Calculated properties

At the the Boltzmann equation for a metal (on r²SCAN's electron-phonon coupling, with PBEsol's spin-orbit correction) level, CaPt2Au4 [I4/mmm] shows a mean free path of electrons at 300 K in r2SCAN, with any correction for spin-orbit coupling of 8.8 nm, a phonon-limited resistivity at 300 K in r2SCAN, with any correction for spin-orbit coupling of 23.38 μΩ cm, a resistivity at 300 K of a square wire 8 nm wide in r2SCAN, with any correction for spin-orbit coupling of 42.6 μΩ cm, a Drude lifetime of the electrons at 300 K of 13.0 fs, a ratio of the highest to the lowest resistivity by direction in r2SCAN, with any correction for spin-orbit coupling of 1.90 and a phonon-limited resistivity at 300 K along the best direction in r2SCAN, with any correction for spin-orbit coupling of 19.70 μΩ cm.

At the DFT-HSE06 level, BaLaCuTe3 [Pnma] shows a computed band gap of 1.39 eV.

At the r²SCAN+U level, the (110) surface of CaMnSnO4 [Imma] shows a surface energy of 0.97 J/m².

At the Boltzmann equation in r²SCAN+rVV10, with Bi's mass set to 121.8 level, manganese bismuth selenide (Bi2MnSe4) [C2/m] (temperature: 300, mass of: Bi, mass: 121.8) shows a mean width of the phonons, as a share of their frequency, at 300 K by the Boltzmann equation in r2SCAN, with one element's mass changed of 3.60 %, a share of the lattice thermal conductivity that is tunnelling between modes at 300 K by the Boltzmann equation in r2SCAN, with one element's mass changed of 20.00 %, a share of the heat-carrying phonons' scattering that is by four-phonon collisions at 300 K by the Boltzmann equation in r2SCAN, with one element's mass changed of 9.0 % and a free path beyond which half of the heat is carried at 300 K by the Boltzmann equation in r2SCAN, with one element's mass changed of 10.5 nm.

At the DFT-r2SCAN level, Ba2HfO4 [I4/mmm] shows a shear modulus of 62 GPa and a Young's modulus of 159 GPa.

According to r²SCAN+U, Sr3Fe2O5 [Immm] has a computed band gap of 1.45 eV.

At the G0W0 from r²SCAN level, ZrNb2N2 [R-3m] shows a lifetime of electrons at 2 eV by G0W0 of 7.0 fs, an inelastic mean free path of electrons at 2 eV by G0W0 of 3.3 nm, an inelastic mean free path of electrons at 5 eV by G0W0 of 0.7 nm, a lifetime of holes at 2 eV by G0W0 of 8.2 fs and an inelastic mean free path of holes at 2 eV by G0W0 of 1.9 nm.

At the DFT-HSE06 level, galena (PbS) [Fm-3m] shows a highest vibration at Γ, without the longitudinal shift, in HSE06 of 38 cm⁻¹, a strength of the strongest infrared line in HSE06 of 2071 km/mol per formula unit, a strength per volume of all the infrared lines in HSE06 of 39.05 km/mol per Å³, a share of the strongest infrared line in the strength of all, in HSE06 of 100 % and a frequency of the strongest infrared line in HSE06 of 38 cm⁻¹. Measurements on PbS (Fm-3m) find a highest zone-centre phonon of 65 cm⁻¹ (at 300 K).

At the DFT-r2SCAN level, La2SnO5 [Pnma] (temperature: 300) shows a lattice thermal conductivity along c at 300 K by the Boltzmann equation in r2SCAN of 3.15 W/(m K).

According to DFT-r2SCAN, LaGaTe2 [P21/m] has a volume of 29.9 Å³ per atom.

According to r²SCAN+rVV10, the (201) surface of SrMnS2 [Pnma] has a surface energy of 0.74 J/m².

At the DFT-r2SCAN level, the (11-20) surface of wurtzite gallium antimonide [P63mc] shows a surface energy of 0.49 J/m².

At the r²SCAN+rVV10 level, V8O [P-1] shows a volume of 12.4 Å³ per atom.

According to DFT-r2SCAN, Tb6ScS8 [Fm-3m] has a phonon-limited resistivity at 300 K along the best direction in r2SCAN of 29.47 μΩ cm.

According to r²SCAN+DMFT at 600 K with no U on the anions, paramagnetic, from the conductivity under 0.5 eV, ordered Zr0.5Ti0.5N [P4/mmm] has a plasma energy of the conductivity under 0.5 eV by DMFT of 7.25 eV.

According to GW (G0W0 from r²SCAN), Mg3NF3 [Pm-3m] has a computed band gap of 7.05 eV.

At the DFT-r2SCAN level, TiTa2O6 [P-1] (no spin) shows a density of 8.21 g/cm³, a cohesive energy of 7.22 eV/atom and a states at Fermi level of 0.234 per eV per atom.

According to DFT-r2SCAN, Mn4RhS8 [R3m] (temperature: 300) (remark: without scattering by electrons or spins; metallic, and in good metals electrons carry most of the heat; the lattice part leaves out scattering by electrons, so may be too high) has a lattice thermal conductivity in its best direction at 300 K by the Boltzmann equation in r2SCAN of 5.52 W/(m K), a mean lattice thermal conductivity with one isotope of each element at 300 K by the Boltzmann equation in r2SCAN of 4.83 W/(m K), a lattice thermal conductivity along a at 300 K by the Boltzmann equation in r2SCAN of 4.46 W/(m K), a lattice thermal conductivity along b at 300 K by the Boltzmann equation in r2SCAN of 4.46 W/(m K) and a lattice thermal conductivity along c at 300 K by the Boltzmann equation in r2SCAN of 5.52 W/(m K).

According to DFT-r2SCAN, the (111) surface of YAl [Pm-3m] has a work function of 3.63 eV.

At the DFT-HSE06 level, LaYO2(O2) [Cm] shows a lattice thermal conductivity along a at 300 K by the Boltzmann equation in HSE06 of 8.09 W/(m K), a lattice thermal conductivity along b at 300 K by the Boltzmann equation in HSE06 of 7.88 W/(m K), a lattice thermal conductivity along c at 300 K by the Boltzmann equation in HSE06 of 6.03 W/(m K), a free path beyond which half of the heat is carried at 300 K by the Boltzmann equation in HSE06 of 27.7 nm, a mean lattice thermal conductivity with one isotope of each element at 300 K by the Boltzmann equation in HSE06 of 7.38 W/(m K) and a share of the heat-carrying phonons' scattering that is by four-phonon collisions at 300 K by the Boltzmann equation in HSE06 of 5.4 %.

At the DFT-r2SCAN level, the (0001) surface of LuTa7O19 [P-6c2] shows a surface energy of 1.56 J/m².

According to DFT-PBEsol, the (111) surface of double perovskite lanthanum zinc titanate has an ionization potential of 5.92 eV.

According to isotropic Eliashberg theory in PBEsol, NbGa3 [I4/mmm] has a superconducting temperature by isotropic Eliashberg theory of 0.0 K.

According to DFT-r2SCAN, the (201) surface of melilite-type Ba2MgGe2O7 has a surface energy of 0.96 J/m².

At the r²SCAN, from the optical spectrum level, lithium hexaboride (LiB6) [Pm-3m] shows a plasma energy of the free electrons of 5.12 eV.

According to r²SCAN+U, NiTi2O5 [Cmcm] has a formation energy of -2.75 eV per atom.

At the DFT-HSE06 level, Sr3Ga2N4 [Pnna] shows a computed least direct gap of 2.76 eV.

At the r²SCAN+rVV10 level, La4Sb2Te [I-42d] shows a net magnetic moment of 0.00 μB per atom.

At the r²SCAN+rVV10, Reuss's bound at 300 K level, ordered Mg0.75Cd0.25Te [P-4m2] shows a Reuss bulk modulus at 300 K by r2SCAN with dispersion forces of 38.8 GPa.

According to r²SCAN+U, Sc2MoO6 [P321] has a volume of 11.6 Å³ per atom.

According to DFT-r2SCAN, the (01-12) surface of NiTiF6 [R-3] has a surface energy of 0.43 J/m².

At the DFT-r2SCAN level, stannite-type silver zinc tin sulfide shows a bulk modulus of 62 GPa.